## zincblende CuBr
RPBE results
incompressibility: 34 GPa
measured: bulk modulus 36.6 GPa (powder, high-pressure neutron diffraction)

## 2H-SnS2
rev-vdW-DF2 results
incompressibility: 34 GPa
measured: bulk modulus 27.9 GPa

## sphene (CaTiSiO5) in C2/c
revPBE, Reuss's bound, as under hydrostatic pressure results
incompressibility: 109 GPa
measured: bulk modulus 131.4 GPa (titanite structure, A2/a, isothermal, high-pressure phase, fit to data above 3.6 GPa, K' fixed at 4, high-pressure X-ray diffraction)

## C54 TiSi2
optB88-vdW results
incompressibility: 134 GPa
measured: bulk modulus 148.9 GPa (single crystal, Hill average of Nakamura's measured elastic constants)

## Ag
rVV10 results
incompressibility: 93 GPa
measured: bulk modulus 100 GPa (fcc, commercial purity)

## β-NaBH4 in P42/nmc
rVV10 results
incompressibility: 24 GPa
measured: bulk modulus 22.2 GPa (tetragonal)

## rocksalt KBr
PBE results
incompressibility: 14 GPa
measured: bulk modulus 15.2 GPa (295 K, average of room-temperature measurements in Landolt-Börnstein)

## triclinic CuWO4
MS2 results
incompressibility: 108 GPa
measured: bulk modulus 139 GPa